Simulation summary

Co$_{2}$Fe$_{2}$Mo (#2)
functional: GGA-PBEsol
longitudinal wave velocity of the polycrystalline aggregate: 6.118 km/s
transverse elastic wave velocity in the polycrystal: 3.016 km/s
Debye temperature from elastic constants: 445.0 K

NaLiTe (Pnma), (010) surface, 9.1 Å film
functional: rSCAN
EA: 2.31 eV

Cd6TeSe5 (P1)
functional: HSE03
remark: doubtful: it includes the strain energy of another functional's geometry
ΔH$_{mix}$ relative to CdTe (P3121) and CdSe (P3121): 8.854 meV atom⁻¹

alpha-GeSe (Pnma), Re substituting for Ge, 1 in 16
functional: optB86b-vdW
total spin moment m$_{s}$ of the cell: 1 Bohr magnetons
maximum site-projected spin moment: 0.839 Bohr magnetons

Sn$_{4}$ZnCu$_{3}$Sr$_{2}$ (#21), Bi on the Sn site (Bi$_{Sn}$) (site 1 of 3), 1 in 12
functional: GGA-PBEsol
density of states N(E) averaged over approximately E$_{F}$ ± 0.4 eV: 0.357 states/eV per atom

ordered Ba$_{0.25}$Sr$_{0.75}$Po (#221)
functional: r²SCAN
harmonic mean of the directional hole effective masses: 0.306 m_e
arithmetic mean of the Voigt and Reuss shear moduli: 18.60 GPa
Young's modulus E in the Hill approximation: 46.26 GPa
ΔH$_{mix}$ relative to BaPo (Fm-3m) and SrPo (Fm-3m): 16.34 meV atom⁻¹
ν$_{VRH}$: 0.244
longitudinal wave velocity of the polycrystalline aggregate: 2.999 km/s

Hf2Ti2Se7Te (Pm), sheet, 2 layers
functional: r2SCAN+D3(BJ)
average nearest-neighbor distance: 2.601 angstrom
thickness excluding van der Waals radii: 9.701 angstrom
mean interlayer distance: 6.252 angstrom

Cd$_{4}$Mg$_{2}$SSe$_{5}$ (#6), neutral Se vacancy (V$_{Se}$) (site 5 of 5), 48-atom cell, from the pure elements
functional: LDA
remark: doubtful: it includes the strain energy of another functional's geometry
defect formation enthalpy ΔH$_{f}$: 3.65 eV

PdTi$_{2}$N (#166), neutral Ti-on-Pd antisite defect (Ti$_{Pd}$), 28-atom cell, from the pure elements
functional: r2SCAN+SOC
remark: doubtful: it includes the strain energy of another functional's geometry
defect formation enthalpy ΔH$_{f}$: 0.69 eV

RuScBa$_{2}$O$_{6}$ (#225)
functional: r2SCANh
remark: not the ground state
computed largest energy gap near the Fermi level: 1.651 eV
computed energy gap between occupied and unoccupied states: 1.651 eV
maximum site-projected spin moment: 1.816 Bohr magnetons
observed: ordered moment = 2.04 μB (for Ru, 3 K, neutron powder diffraction)

Ca4RhAg3 (R-3m), (10-10) surface, 4.4 Å film
functional: HSE
computed electronic band gap: 0.00 eV

CoRuTaTi (#47), Fe on the Co site (Fe$_{Co}$), 1 in 8
functional: r²SCAN
energy of substitution: 0.35 eV

SnPbSSe (#166), (10-10) slab, 6.0 Å film
functional: HISS
computed electronic band gap: 1.32 eV

Al$_{9}$TaTi$_{2}$ (#2), Cd on the Al site (Cd$_{Al}$) (site 3 of 4), 1 in 18
functional: r²SCAN
density of states N(E) averaged over approximately E$_{F}$ ± 0.4 eV: 0.377 states/eV per atom

Rh$_{6}$Mn$_{4}$InLi (#139)
functional: PBEsol+DMFT
largest screened d-shell local moment in the paramagnetic phase: 3.790 Bohr magnetons
largest instantaneous d-shell magnetic moment: 3.926 Bohr magnetons

ReRb$_{2}$Cl$_{6}$ (#225), neutral Cl vacancy (V$_{Cl}$), 36-atom cell
functional: r2SCAN+D3(BJ)-ATM
remark: not the ground state
total spin moment m$_{s}$ of the cell: 13 Bohr magnetons
maximum site-projected spin moment: 2.596 Bohr magnetons

NbTa$_{2}$P$_{3}$, film, in (10-10) orientation,, about 10 Å thick ({11-20} on the underlying hexagonal axes), with W for the outermost Ta
functional: mBEEF
WF: 4.42 eV

Ga$_{2}$ZnPdSc$_{4}$, film, in (11-20) orientation,, about 9 Å thick ({110} on the underlying cubic axes), with Al for the outermost Ga
functional: GGA-PBEsol
computed electronic band gap: 0.00 eV

CuAg$_{9}$ (#47)
functional: LDA
density of states N(E) averaged over approximately E$_{F}$ ± 0.4 eV: 0.263 states/eV per atom

CaRbCsCl$_{4}$ (#107), (100) slab, 13.3 Å film
functional: HSE
VBM depth below vacuum: 6.95 eV

TaNbNi2Si4 (P4mm)
functional: MACE-MPA-0 (machine-learned potential)
cell volume per atom: 13.9 Å³/atom

CrSeBr (chromium selenide bromide), two-dimensional (2D) nanosheet
functional: r²SCAN
maximum site-projected spin moment: 3.039 Bohr magnetons

Ni2In-type CoMnGe
functional: GGA-PBEsol
density of states N(E) averaged over approximately E$_{F}$ ± 0.4 eV: 0.789 states/eV per atom
spin polarization near the Fermi level: -11.99 %
maximum site-projected spin moment: 2.502 Bohr magnetons
observed: ordered moment = 2.4 μB (hexagonal Ni2In-type, for Mn, NMR)

Y$_{2}$CI$_{2}$ (#166), two-dimensional (2D) nanosheet, 2 layers
functional: vdW-DF2
VBM depth below vacuum: 5.37 eV

Cu (copper) (#166)
functional: GGA-PBEsol
cell volume per atom: 11.3 Å³/atom
observed: Cu (Fm-3m): volume = 11.81 Å³/atom (diffraction)

PtCo$_{3}$Rh (#160), (11-20) slab, 7.8 Å film
functional: GGA-PBEsol
surface energy σ: 2.44 J/m²

TlRbI$_{2}$ (#166), (10-10) slab, 5.8 Å film
functional: optB88-vdW
remark: doubtful: a label or description may not fit the structure that was computed
VBM depth below vacuum: 5.37 eV

ZrRh2 (Pnma)
functional: MACE-MPA-0 (machine-learned potential)
remark: without LO-TO splitting
highest Γ-point phonon frequency: 208 cm^-1

Ta2WVS8 (Pmm2)
functional: r2SCAN+D3(BJ)
a: 3.261 angstrom
b lattice parameter: 12.22 angstrom
c: 5.642 angstrom

Al$_{4}$Ir$_{2}$Mn (#166), (0001) slab, 6.7 Å film
functional: r²SCAN
density of states N(E) averaged over approximately E$_{F}$ ± 0.2 eV: 0.486 states/eV per atom
spin polarization near the Fermi level: -48.94 %
maximum site-projected spin moment: 3.575 Bohr magnetons

SnIn$_{2}$ (#12), (001) slab, 6.5 Å film
functional: r²SCAN
density of states N(E) averaged over approximately E$_{F}$ ± 0.2 eV: 0.334 states/eV per atom

LaTaN2O (Pmc21), neutral N vacancy (4-fold site), 40-atom cell, from the pure elements
functional: PET-OMat-S (machine-learned potential)
defect formation enthalpy ΔH$_{f}$: 2.87 eV